First-principles data

rocksalt HfC [Fm-3m, no. 225], ε_[001] = +1.5%, uniaxial by DFT (PBEsol) => density 12.73 g/cm³, mean nearest-neighbour distance 2.303 Å, min. Hf–1NN distance 2.303 Å, distance from hafnium to the furthest atom in its first coordination sphere 2.343 Å, strain averaged over the two transverse directions -0.238 % [observed: unstrained HfC (fcc, Fm-3m): density 12.76 g/cm³]
PdCoGeSi [Pm] by SevenNet-0 (machine-learned potential) => wavenumber of the lowest-lying optical phonon at the Brillouin zone centre (negative if imaginary) 88.34 cm^-1
GaAlAs2 [P3m1, no. 156], ordered, space group P3m1, 17% unlike pairs by r2SCAN+D3(BJ) => atomic volume 23 Å3/atom
LiGa2 [Fm-3m] by PET-OMAD-S (machine-learned potential) => wavenumber of the lowest-lying optical phonon at the Brillouin zone centre (negative if imaginary) 105.5 cm^-1
Hf2ZrTiO8 [Pmm2], at 15 GPa by optB88-vdW (remark: doubtful: the differences between the cells may be largely numerical noise or rounding) => hole conductivity effective mass (directional harmonic mean) 1.248 m_0
ZrSe2, 2D sheet, with the lattice vectors of PtSe2 by DFT (PBEsol) => electron affinity χ 5.2 eV
Mn2Co3Ni3 [P-4m2, no. 115] by DFT (PBE) => total magnetic moment per atom 1.2 μB/atom
FeSi-type RuSi [P213], +3% biaxial strain in the (001) plane, other dimensions held by PET-MAD-S 1.6 (machine-learned potential) (remark: without LO-TO splitting) => highest Γ-point phonon frequency 383 cm^-1
MoSeTe, 2D sheet by PET-OMAD-S (machine-learned potential) (remark: without LO-TO splitting) => highest Γ-point phonon frequency 326 cm^-1
Li2TaNbO6 [R3, no. 146] by HSE06@PBE => calculated Eg^dir 6.075 eV
LaTaP2I2 [R-3m, no. 166] by DFT (PBE) => heat of formation -0.3 eV per atom
CuBi2InSe5 [P3m1] by PBE+D3(BJ) => a-axis length 4.042 Å, unit cell dimension c 15.57 Å, density 7.471 g/cm³, mean nearest-neighbour distance 2.746 Å
CsCl-type MgAu, pressure: 15 GPa by DFT-LDA => calculated VBM–CBM gap 0.0 eV
NaHgB2C2 [P-3m1, no. 164] by rVV10 => wavenumber of the lowest-lying optical phonon at the Brillouin zone centre (negative if imaginary) -33.46 cm^-1
SbAs [R3m, no. 160] by r2SCAN meta-GGA => a-axis length 4.068 Å, unit cell dimension c 11.08 Å, density 6.167 g/cm³, mean nearest-neighbour distance 2.729 Å [observed: a = 4.066, c = 10.889 Å (single crystal, 295 K, single-crystal X-ray diffraction); SbAs (allemontite, R-3m): density 6 g/cm³]
Hf3ZrSe8, 2D sheet by DFT (PBE) => valence band maximum below the vacuum level 5.6 eV